Heusler MnNi2Sb in Fm-3m, #225
functional: WC
magnetic moment: 0.98 μB/atom
lab value: saturation moment per atom = 0.805 μB (low-temperature magnetization)

iron rhodium (FeRh), (110) slab, about 10 Å thick, with Al for the outermost Fe
functional: DFT (PBEsol)
magnetic moment: 1.28 μB/atom

RuCoNi in P3m1
functional: vdW-DF-cx
magnetic moment: 0.51 μB/atom

gamma′-tetrairon nitride in Pm-3m, #221
functional: AM05
magnetic moment: 1.99 μB/atom
lab value: saturation moment per atom = 1.77 μB

MnNiTe2 in R3m, sheet, 1 layer
functional: rev-vdW-DF2
magnetic moment: 0.85 μB/atom

iron (Fe), (001) slab, about 13 Å thick, with Mo for the outermost Fe
functional: DFT (PBEsol)
magnetic moment: 1.63 μB/atom

Fe2 Mn1(0001) surface in P-3m1, #164, 9.7 Å film
functional: DFT (PBEsol)
remark: doubtful
magnetic moment: 1.34 μB/atom

dhcp Co in P63/mmc, (0001) surface, 4.0 Å film
functional: r2SCAN meta-GGA
magnetic moment: 1.80 μB/atom

Nb1 O4 Ti1 in P21/c, #14
functional: DFT (PBE)
remark: doubtful
magnetic moment: 0.00 μB/atom

Co2 Fe3 Ni1 in P4/mmm, #123
functional: PW91
magnetic moment: 2.12 μB/atom

1T-Li2MnO2(0001) surface, 20.9 Å film
functional: DFT (PBEsol)
magnetic moment: 1.00 μB/atom

dicobalt carbide (Co2C) in Pnnm, #58, (100)-oriented surface, 6.5 Å film
functional: DFT-LDA
magnetic moment: 0.25 μB/atom

B2 MnPd in Pm-3m, (110) surface, 8.7 Å film
functional: r2SCAN meta-GGA
remark: not the ground state
magnetic moment: 2.29 μB/atom

Co4 Fe1(001) surface in C2/m, #12, 5.3 Å film
functional: DFT (PBEsol)
magnetic moment: 1.91 μB/atom

Fe2AlB2 in Cmmm, (100) surface, 8.7 Å film
functional: r2SCAN meta-GGA
magnetic moment: 0.63 μB/atom

Al1 Cl2 Cr1 O2 in Pmm2, #25, two-dimensional (2D) nanosheet, 1 layer
functional: rev-vdW-DF2
magnetic moment: 0.50 μB/atom

chromium(III) oxychloride (CrOCl) in Pmmn, #59
functional: r2SCAN+rVV10
magnetic moment: 1.00 μB/atom

Fe1 Ni6 Pt1 in Fm-3m, #225
functional: DFT-LDA
magnetic moment: 0.86 μB/atom

Fe2 Pd1 Pt1(110) surface in Pmmm, #47, 8.7 Å film
functional: vdW-DF
magnetic moment: 1.67 μB/atom

Co1 F4 Li1 in P21/c, #14
functional: HSE06 hybrid DFT
remark: not the ground state
magnetic moment: 0.33 μB/atom

FeCo2 in I4/mmm
functional: DFT (PBEsol)
magnetic moment: 1.92 μB/atom

B2 Fe1 Mn1, (100) slab, about 7 Å thick (on the ordered crystal's own axes), with Ru for the outermost Fe
functional: r2SCAN meta-GGA
magnetic moment: 0.84 μB/atom

diiron arsenide (Fe2As) in P4/nmm, #129, (001)-oriented surface, 11.6 Å film
functional: r2SCAN meta-GGA
magnetic moment: 1.68 μB/atom

Pt2 V1, (001) slab, about 13 Å thick, with Ni for the outermost Pt
functional: vdW-DF
magnetic moment: 0.18 μB/atom

CuSO4 in Cmcm
functional: DFT (PBEsol)
magnetic moment: 0.17 μB/atom

Co1 Ge1 Ru1 Si1(100) surface in P21, #4, 4.6 Å film
functional: r2SCAN meta-GGA
magnetic moment: 0.30 μB/atom

ZrMn2 Laves phase(10-10) surface, 8.4 Å film
functional: DFT (PBEsol)
magnetic moment: 0.61 μB/atom

TaCo3, (0001) film, about 10 Å thick, with Al for the outermost Co
functional: DFT (PBEsol)
magnetic moment: 0.06 μB/atom

L12 Ni3Fe in Pm-3m, #221
functional: DFT (PBEsol)
magnetic moment: 1.19 μB/atom
lab value: saturation moment per atom = 1.22 μB (single crystal, 300 K, atomically ordered, volume magnetization)

β-manganese pyrovanadate(110) surface, 5.1 Å film
functional: r2SCAN meta-GGA
magnetic moment: 0.91 μB/atom

Fe2Co, (010) film, about 8 Å thick ({110} on the underlying cubic axes), with Al for the outermost Fe
functional: DFT (PBE)
magnetic moment: 1.22 μB/atom

TiVO4 in I-4m2, (100) surface, 5.7 Å film
functional: r2SCAN meta-GGA
magnetic moment: 0.17 μB/atom